DFT results

| Crystal | Space group | System | Method | Remark | Result | expt. |
|---|---|---|---|---|---|---|
| rhombohedral KLuS$_{2}$ | R-3m | - | PBEsol | - | directional harmonic mean hole mass ⟨1/m$_{h}$*⟩⁻¹ 0.473 m_0 | - |
| cubic MnSi | F-43m | - | r2SCAN | doubtful: it includes the strain energy of another functional's geometry | relative energy vs. the P213 polymorph 1016 meV per atom | - |
| hcp Zn | P63/mmc | - | PET-OMAD-S (machine-learned potential) | - | volume per atom 14.0 A^3/atom | volume 15.21 Å³/atom (diffraction) |
| monoclinic CrTiCN | Cm | pressure: 3 GPa | PBEsol | - | magnetic moment 0.00 μ_B/atom | - |
| rhombohedral La$_{2}$CrAlO$_{6}$ | R-3 | - | PET-OMat-S (machine-learned potential) | - | G$_{Hill}$ 98.01 GPa; VRH-averaged elastic modulus E 247.3 GPa; elastic stiffness c11 307.9 GPa; elastic stiffness c12 118.4 GPa; elastic stiffness c13 99.16 GPa; elastic stiffness c33 309.2 GPa | - |
| hexagonal MoSeTe | P-6m2 | - | r2SCAN | doubtful | directional harmonic mean hole mass ⟨1/m$_{h}$*⟩⁻¹ 0.879 m_0 | - |
| orthorhombic CdHgZnTe$_{3}$ | Imm2 | - | PET-OMat-S (machine-learned potential) | - | formation energy per atom -0.35 eV/atom | - |
| NaHgB2C2 | P-3m1 | - | rVV10 | - | volume per atom 11.8 A^3/atom | - |
| hexagonal Hf$_{2}$MoNbN$_{4}$ | P-6m2 | - | PBEsol | - | volume per atom 10.7 A^3/atom | - |
| monoclinic ordered Hf$_{0.25}$Zr$_{0.75}$S$_{2}$ | C2/c | - | PBEsol | - | volume per atom 20.1 A^3/atom | - |
| monoclinic PtPd$_{2}$CoSi$_{4}$ | Pm | - | PBEsol | - | formation energy per atom -0.67 eV/atom | - |
| kesterite-type Cu$_{2}$ZnSiSe$_{4}$ | - | - | PBEsol | - | formation energy per atom -0.39 eV/atom | - |
| tetragonal GeSb | P4/mmm | - | LDA (VWN) | - | computed band-gap energy 0.00 eV | - |
| monoclinic ZrSnGe$_{4}$Si$_{2}$O$_{16}$ | Cm | - | r2SCAN | - | computed band-gap energy 2.85 eV | - |
| tetragonal PbZrO$_{3}$ | P4mm | +3.6% biaxial strain parallel to (100), zero out-of-plane strain | r2SCAN | doubtful | directional harmonic mean hole mass ⟨1/m$_{h}$*⟩⁻¹ 0.674 m_0 | - |
| Ti2Ta2Ru5Al | Amm2 | - | MACE-MPA-0 (machine-learned potential) | - | volume per atom 14.9 A^3/atom | - |
| trigonal Na$_{2}$SeO$_{3}$ | P321 | +2.25% equibiaxial strain in (0001) | HSE06@PBE | - | computed band-gap energy 5.36 eV | - |
| epsilon-TaN | P-62m | - | r2SCAN | - | D(E) averaged from about 0.2 eV below to about 0.2 eV above E$_{F}$ 0.085 states/eV per atom; G$_{Hill}$ 198.0 GPa; VRH-averaged elastic modulus E 494.2 GPa; elastic stiffness c11 563.6 GPa; elastic stiffness c12 218.2 GPa; elastic stiffness c13 171.2 GPa | Young's modulus 575.65 GPa (ε, 293 K) |
| In4NPAs2 | Pm | Pm order with 46% unlike pairs | HSE06 | doubtful: it includes the strain energy of another functional's geometry | energy per atom referenced to the Pm-ordered phase with 62% unlike pairs 19.37 meV per atom | - |
| Pt3Pd3Si2 | Pmmm | - | r2SCAN | doubtful: it includes the strain energy of another functional's geometry | formation energy per atom -0.37 eV/atom | - |
| CuAu-ordered GaP$_{0.5}$As$_{0.5}$ | - | - | PBEsol | without LO-TO splitting | top zone-centre optical mode 344 cm-1 | - |
| MgAgCu | Imma | +1% uniaxial strain along [010] | PET-OMAD-S (machine-learned potential) | - | total energy per atom referenced to zero strain 0.479 meV per atom; axial stress under uniaxial loading (tensile positive) 0.931 GPa | - |
| tetragonal MnCoPd$_{3}$Ni$_{3}$ | P-4m2 | +1% equibiaxial strain in (001) | PBEsol | - | magnetic moment 1.05 μ_B/atom | - |
| orthorhombic Ba$_{2}$CaHf$_{3}$O$_{9}$ | Amm2 | -1.2% uniaxial strain parallel to [100] | PBE | - | electron band mass 0.58 m_0 | - |